| formula | space group | system | method | result | measured |
|---|---|---|---|---|---|
| β-MnNi | - | Bi-on-Ni substitution (Bi_Ni), x_Bi = 6.25% | DFT-PBEsol | unit-cell parameter a 2.901 angstrom; mean distance between the dopant and its 8 nearest neighbours 2.648 angstrom; atomic volume change ΔΩ/Ω0 3.441 % | - |
| A15 Cr3Si | - | Mn-on-Cr substitution (Mn_Cr), 1/24 substitution | DFT-r2SCAN | unit-cell parameter a 4.469 angstrom; mean distance between the dopant and its 14 nearest neighbours 2.595 angstrom; atomic volume change ΔΩ/Ω0 -0.202 % | - |
| sodalite-type Mg4P6N12S | - | Ag-on-Mg substitution (Ag_Mg), x_Ag = 12.5% | DFT-r2SCAN | unit-cell parameter a 8.305 angstrom; mean distance between the dopant and its 3 nearest neighbours 2.271 angstrom; atomic volume change ΔΩ/Ω0 0.722 % | - |
| cerium titanium germanide (CeTiGe) | I4/mmm | - | DFT-PBEsol | unit-cell parameter a 3.984 angstrom; length of lattice vector c 15.75 angstrom; mass density 6.927 g cm⁻³; mean nearest-neighbour (NN) spacing 2.798 angstrom; minimum atomic pair distance r_min 2.704 angstrom | a = 4.149, c = 15.909 Å (polycrystal, X-ray powder diffraction) |
| intermetallic Co3Cu2 | Cm | Zn-on-Cu substitution (Zn_Cu) (next to 10 Co and 2 Cu), 1/12 substitution | DFT-r2SCAN | unit-cell parameter a 9.304 angstrom; b lattice parameter 2.491 angstrom; length of lattice vector c 9.640 angstrom; mean distance between the dopant and its 12 nearest neighbours 2.524 angstrom; atomic volume change ΔΩ/Ω0 0.428 % | - |
| CaH2PbO2Br2 | Cm | - | DFT-r2SCAN | unit-cell parameter a 11.49 angstrom; b lattice parameter 3.939 angstrom; length of lattice vector c 7.368 angstrom | - |
| gold tin antimonide (AuSn4Sb2) | C2/m | - | DFT-r2SCAN | unit-cell parameter a 12.89 angstrom; b lattice parameter 4.260 angstrom; length of lattice vector c 7.932 angstrom; mass density 7.419 g cm⁻³; mean nearest-neighbour (NN) spacing 2.800 angstrom; interaxial angle β in the conventional cell 109.8 deg | - |
| In8P4As3Sb | P3m1 | - | DFT-r2SCAN | unit-cell parameter a 4.275 angstrom; length of lattice vector c 28.20 angstrom | - |
| Y3NiSn5 | P31m | Bi substituting for Sn (9-fold site), 1 in 15 | DFT-r2SCAN | unit-cell parameter a 7.819 angstrom; length of lattice vector c 4.202 angstrom; mean distance between the dopant and its 9 nearest neighbours 3.236 angstrom; atomic volume change ΔΩ/Ω0 1.187 % | - |
| intermetallic NbIrCo4 | F-43m | - | DFT-r2SCAN | unit-cell parameter a 6.674 angstrom | - |
| zirconium tantalum oxide (ZrTaO4) | P-1 | vanadium-on-Zr substitution, 1/6 substitution | DFT-r2SCAN | unit-cell parameter a 4.812 angstrom; b lattice parameter 5.755 angstrom; length of lattice vector c 5.765 angstrom; mean distance between the dopant and its 6 nearest neighbours 2.134 angstrom; atomic volume change ΔΩ/Ω0 -1.203 % | - |
| ZnCd2SSe2 | Cmc21 | - | DFT-r2SCAN | unit-cell parameter a 12.57 angstrom; b lattice parameter 7.200 angstrom; length of lattice vector c 6.739 angstrom | - |